Simulation summary

Compound; Symmetry; Functional; Mean atomic volume [A^3/atom]; measured
ZnO; No. 160; SevenNet-0+D3(BJ) (machine-learned potential); 12.1; ZnO (P63mc): volume = 11.90 Å³/atom (293 K, diffraction)
Ni2GeSi; P21/m; DFT (PBE); 13.0; -